Calculated properties

PET-OMat-S (machine-learned potential) predicts that NiIr₂TiSi₄ [Pm, #6] (remark: without LO-TO splitting) has a highest-frequency Γ mode without LO–TO splitting of 429 cm⁻¹.
DFT (PBE) gives HfTiRu2O8 [P2/m] (+1.2% uniaxial strain along [100]) (remark: doubtful: the average over energy may be far from the value at the Fermi level itself, and can even change the other way) an electronic density of states near the Fermi level (within about 0.4 eV) of 0.663 states/eV per atom.
DFT (PBEsol) predicts that TiZrO4 [Cmmm] has a structural energy difference relative to the R3̄m form of -89.58 meV/atom.
r2SCAN+rVV10 predicts that tungsten (W) has an electronic density of states near the Fermi level (within about 0.2 eV) of 0.390 states/eV per atom, an average vF of 8.632 10⁵ m/s, a shear modulus (VRH average) of 164.2 GPa, an E_Hill of 421.8 GPa, a stiffness matrix element C11 of 562.1 GPa and a stiffness matrix element C12 of 209.3 GPa. Experiment gives W (Im-3m) a shear modulus of 158 GPa, a Young's modulus of 406 GPa, a C11 of 523 GPa (single crystal, 293 K) and a C12 of 198 GPa (cubic, single crystal, 293 K).
PET-OMat-S (machine-learned potential) predicts that NiCoC₂O₆ [R3̄, #148] has a B0 of 122 GPa.
LAK predicts that gold (Au) [Im3̄m, #229] has a volume per atom of 19.3 Å3/atom. Measurements on Au (Fm-3m) find a volume of 16.96 Å³/atom (diffraction).
DFT (PBE) gives an ultrathin sheet of SnHfSSe₃ (on the lattice of HfTiSSe3) a mean NN distance of 2.594 angstrom, an out-of-plane distance between the outermost atoms of 3.945 angstrom and an average distance from the Sn site to its 6 nearest neighbors of 2.680 angstrom.
PET-OMat-S (machine-learned potential) gives TaGeSi [Fdd2, #43] (+1.5% uniaxial strain along [100], other dimensions held) a strain energy Es of 2.885 meV/atom and a longitudinal stress in uniaxial tension (+) or compression (−) of 3.873 GPa.
rev-vdW-DF2 predicts that ReMoSe₄ [P6̄m2, #187] (at 1.5 GPa) has a volume per atom of 19.6 Å3/atom.
revTPSS gives PbTlMg₁₀ [C2, #5] an electronic density of states near the Fermi level (within about 0.4 eV) of 0.412 states/eV per atom.
PBE+SOC predicts that MgCNi₃ [Pm3̄m, #221] has an electronic density of states near the Fermi level (within about 0.2 eV) of 0.877 states/eV per atom.
DFT (PBE) predicts that SnC4Si [P3m1] has a theoretical electronic band gap of 0.00 eV.
MACE-MPA-0+D3(BJ) (machine-learned potential) predicts that lithium hydroxide (LiOH) [P4/nmm, #129] (-1.5% uniaxial strain along [100]) has a volume per atom of 8.9 Å3/atom. Measurements on unstrained LiOH (P4/nmm) find a volume of 9.08 Å³/atom (diffraction).
PBE+D3(BJ) gives V₂Sn₃S₂Se₈ [P3m1, #156] a volume per atom of 22.5 Å3/atom.
SevenNet-0 (machine-learned potential) predicts that AlNi₄As₃ [P3̄m1, #164] (P-3m1 order with 25% unlike pairs) has a volume per atom of 14.3 Å3/atom.
SCAN gives Ti₄HfSe₁₀ [P3̄m1, #164] (+1.5% uniaxial strain along [1-100]) an electronic density of states near the Fermi level (within about 0.4 eV) of 0.218 states/eV per atom.